Q: What does r²SCAN give for the (2-1-13) surface of Ni12Be5AlSi6 (P3) (no spin)?
A: The surface energy γ is 2.10 J/m².

Task: estimate the r²SCAN result for orthorhombic PdMn2Cr (No. 51).
Answer: E_form -0.24 eV/atom

Task: estimate the r²SCAN result for hexagonal B3O3N (No. 176).
Answer: volume 6.8 Å^3/atom

Q: What does r²SCAN give for monoclinic Ti4NiMgN6 (001) (No. 11)?
A: The surface energy γ is 1.47 J/m².

Task: estimate the r²SCAN result for orthorhombic TiFeMn3N4 (201) (No. 35) (remark: may be polar).
Answer: surface energy γ 1.31 J/m²

Q: What does r²SCAN give for monoclinic InMgSiN3 (No. 4)?
A: The volume is 12.2 Å^3/atom.

Q: What does r²SCAN+rVV10 give for monoclinic Au5SbS4 (No. 14)?
A: The net magnetization is 0.00 μB/atom.

Task: estimate the r²SCAN+rVV10 result for ZnTe (P42/mnm).
Answer: volume 29.6 Å^3/atom
Measurements on ZnTe (F-43m) find a volume of 28.22 Å³/atom (diffraction).

Q: What does r²SCAN+rVV10 give for KYMo3O8 (R-3m)?
A: The bulk modulus is 120 GPa.

Q: What does HSE06 give for α-quartz SiO2?
A: The computed Eg is 7.78 eV.
When it is measured, the band gap is 9.3 eV (quartz, single crystal, 298 K, indirect).

Task: estimate the r²SCAN+rVV10 result for La2CoTiS5 (Cmc21).
Answer: volume 20.2 Å^3/atom

Q: What does HSE06 give for Li2InGaSe4 (I-4)?
A: The computed Eg is 2.88 eV.

Task: estimate the r²SCAN+D4 result for trigonal VTe2 (No. 164) (remark: the magnetic order is undecided).
Answer: largest atom-resolved magnetic moment 1.57 μ_B, saturation magnetization 0.20 T, magnitude of the spin polarisation P at the Fermi energy 57 % and energetic preference for ferromagnetism over the lowest-lying alternative ordering 2 meV per magnetic atom

Task: estimate the r²SCAN result for Li2RuNbO6 (Pc).
Answer: theoretical density 4.99 g cm⁻³, E_hull (compound itself excluded from the hull) 21 meV/atom and E_coh 5.41 eV/atom

Task: estimate the HSE06 result for CoMnO3(OH) (Pmn21).
Answer: computed smallest direct gap 2.87 eV

Q: What does r²SCAN+rVV10 give for monoclinic ZrRhSbSe5 (No. 12)?
A: The E_form is -0.82 eV/atom.

Q: What does r²SCAN give for rhombohedral Sn2Ge (No. 160)?
A: The E_form is 0.03 eV/atom.

Task: estimate the the RPA on formation and cohesion (on r²SCAN's orbitals) result for hexagonal NiLaSb (No. 194).
Answer: RPA formation energy -0.93 eV/atom

Q: What does r²SCAN give for tetragonal Cu3Hf2Li3 (No. 123)?
A: The G-modulus is 21 GPa and the Young's modulus E is 53 GPa.

Task: estimate the r²SCAN+U result for cubic TiCrSr2O6 (No. 225).
Answer: net magnetization 0.00 μB/atom

Q: What does r²SCAN give for rhombohedral IrIn2O5 (No. 166)?
A: The theoretical density is 7.95 g cm⁻³, the E_hull (compound itself excluded from the hull) is 284 meV/atom, the E_coh is 4.49 eV/atom and the electronic density of states at the Fermi level N(EF) is 0.17 per eV per atom.

Task: estimate the r²SCAN+U result for trigonal Mo5AlO9 (No. 147).
Answer: largest atom-resolved magnetic moment 1.75 μ_B, saturation magnetization 0.00 T and energetic preference for ferromagnetism over the lowest-lying alternative ordering -276 meV per magnetic atom

Q: What does r²SCAN give for trigonal W3Zn10O16 (No. 143) (without spin polarization)?
A: The theoretical density is 6.69 g cm⁻³, the E_coh is 4.49 eV/atom and the electronic density of states at the Fermi level N(EF) is 0.258 per eV per atom.

Q: What does r²SCAN+U give for monoclinic Sc4FeSbO10 (No. 6)?
A: The spin-spiral energy gain over the lowest collinear state is 4.1 meV per magnetic atom, the spin-spiral rotation angle per unit length is 241 ° per nm, the modulation period of the spiral spin structure is 15 Å and the angular deviation δθ from collinearity for the nearest twisted spin pair in the magnetic spiral is 42 °.

Q: What does r²SCAN give for orthorhombic Ti3Si7 (No. 63)?
A: The E_form is -0.44 eV/atom.

Q: What does r²SCAN give for Ba2(AsO4)F (Pnnm)?
A: The net magnetization is 0.00 μB/atom.

Q: What does r²SCAN give for monoclinic CrGaMnCoN4 (No. 7)?
A: The volume is 11.2 Å^3/atom.

Task: estimate the the RPA on formation and cohesion (on r²SCAN's orbitals) result for Ba3SeO6 (R-3).
Answer: RPA cohesive energy 4.53 eV/atom and RPA formation energy -2.28 eV/atom

Q: What does r²SCAN give for cubic Ir6TaHf (No. 225)?
A: The volume is 15.1 Å^3/atom.

Task: estimate the revTPSS result for hexagonal Fe6BP2 (No. 189).
Answer: volume 10.1 Å^3/atom

Task: estimate the r²SCAN result for Mn4Al9 (Fmm2).
Answer: net magnetization 0.00 μB/atom

Task: estimate the r²SCAN result for orthorhombic La2BN3 (No. 63).
Answer: net magnetization 0.00 μB/atom